First-principles data

## L12 TiPt3 (Pm-3m), -1% uniaxial strain along [111]
r2SCAN results
remark: without LO-TO splitting
highest zone-center phonon: 176 cm⁻¹

## RaRbF₆ (Pm3̄), [001] axis strained uniaxially by -2%
PBEsol results
remark: without LO-TO splitting
highest zone-center phonon: 328 cm⁻¹

## Li2O (Pnma), +0.5% uniaxial strain along [010]
r2SCAN+D4 results
remark: without LO-TO splitting
highest zone-center phonon: 689 cm⁻¹
experimental value: unstrained Li2O (antifluorite, Fm-3m): highest zone-centre phonon 520 cm⁻¹ (powder, Raman spectroscopy)

## α-WO₃ (P4/ncc)
PBEsol results
remark: without LO-TO splitting
highest zone-center phonon: 1059 cm⁻¹

## Zn₄S₃Se (I4/mmm)
r2SCAN results
remark: without LO-TO splitting
highest zone-center phonon: 269 cm⁻¹

## 3R-WS₂, [112̄0] axis strained uniaxially by +0.5%
rev-vdW-DF2 results
remark: without LO-TO splitting
highest zone-center phonon: 424 cm⁻¹
experimental value: unstrained WS2 (P63/mmc): highest zone-centre phonon 438.3 cm⁻¹ (powder, 300 K, infrared reflectance)

## Al₂ZnCuY (I4mm)
MACE-MPA-0 (machine-learned potential) results
remark: without LO-TO splitting
highest zone-center phonon: 282 cm⁻¹

## InGa₃AsBi₃ (Amm2), +0.5% biaxial strain parallel to (001)
PBEsol results
remark: without LO-TO splitting
highest zone-center phonon: 211 cm⁻¹